DFT results

AgBiI4 (silver bismuth tetraiodide) in Imma (+4.5% shear strain between [100] and [001]) was studied in PBE0@PBE, where its calculated smallest direct gap equals 2.949 eV. In the lab, AgBiI4 (alloy, Fd-3m) shows a smallest direct gap of 1.8 eV (film, UV-vis absorption).
ordered Hf0.5Zr0.5N in P-6m2 was studied in r²SCAN+SOC (remark: doubtful), where its mean Fermi velocity equals 4.674 10⁵ m/s.
LaAgTa2O7 (lanthanum silver tantalum oxide) in I-4m2 was studied in r²SCAN, where its volume equals 14.8 Å³ per atom.
Within GGA-PBEsol, Al2 As1 B2 N3 in Pmm2 (at 2 GPa) (remark: doubtful) is found to have a hole mass (harmonic mean over directions) of 0.397 m_e.
ScBiMn2O6 (scandium bismuth manganese oxide) in R3 (+1.2% uniaxial strain along [0001]) was studied in LDA, where its net magnetic moment equals 0.80 μB per atom.
PtPdGe2 (platinum palladium germanide) in Pmn21 was studied in GGA-PBE, where its volume equals 16.7 Å³ per atom.
Within GGA-PBE, Al1 As1 Ga2 N4 in P-42m is found to have a density of 4.946 g/cm³, a mean distance to the nearest neighbour of 1.967 Å, a lattice constant a of 4.653 Å, a lattice constant c of 4.612 Å and a mean distance from the As site to its 4 nearest neighbours of 2.138 Å.
Within rSCAN, Pb2ZrNbO6 in P4/mmm (started as P4/mmm) is found to have a density of states within about 0.2 eV of the Fermi level of 0.368 states/eV per atom.
Ba3Ti2ZrO9 in Cmmm (-2.4% biaxial strain in the (001) plane) was studied in optB88-vdW, where its calculated smallest direct gap equals 2.210 eV.
Within GGA-PBE, LiNiO6Br in P312 (on the lattice of LiNiO6I) is found to have a lowest optical phonon at the zone centre (negative if imaginary) of 75.33 cm⁻¹.
Within PBE0@PBE, ordered MoS0.75Se1.25 in P3m1 (-1.6% biaxial strain in the (0001) plane) is found to have a calculated band gap of 1.62 eV.
Within MACE-MPA-0 (machine-learned potential), As1 O3 Tl3 in R3m is found to have a lowest optical phonon at the zone centre (negative if imaginary) of -46.16 cm⁻¹.